crystal  symmetry  functional  bulk modulus K [GPa]  experimental value
orthorhombic potassium cyanide  Pmmn  r²SCAN+D3, Reuss's bound, as under hydrostatic pressure  18  KCN (NaCl type, Fm-3m): bulk modulus 14.3 GPa
spinel-type zinc potassium cyanide  -  MS2  18  -
magnesium ferrite  Imma  revTPSS  169  MgFe2O4 (inverse spinel, Fd-3m): bulk modulus 182 GPa (powder)
calcite (calcium carbonate)  -  LAK  88  bulk modulus 74 GPa (calcite)
potassium tantalum oxide  Pm3̄m  AM05  200  bulk modulus 235 GPa (cubic perovskite, adiabatic)
hübnerite (manganese tungsten oxide)  -  BEEF-vdW, under hydrostatic pressure  112  bulk modulus 131 GPa (single crystal, high-pressure single-crystal diffraction of Macavei and Schulz)
zirconium silicon sulfide  P4/nmm  PBEsol, Reuss's bound at 300 K, on the crystal relaxed again in that  135  bulk modulus 141 GPa (tetragonal PbFCl-type, high-pressure synchrotron XRD)
osbornite (titanium(III) nitride)  -  optB88-vdW  285  bulk modulus 325 GPa (cubic)
cubic strontium titanium oxide  Pm3̄m  LDA  202  bulk modulus 168.6 GPa (pulse-echo ultrasonics at ambient conditions)
K₂Ca(CO₃)₂  R3̄m  r2SCAN  53  bulk modulus 46.9 GPa (single crystal, 295 K, single-crystal and powder synchrotron XRD in a diamond anvil cell)
matlockite-type lead bromide fluoride  -  BEEF-vdW  18  -
zircon-type gadolinium orthovanadate  -  r2SCAN  134  bulk modulus 114.6 GPa (powder, ultrasonic measurements)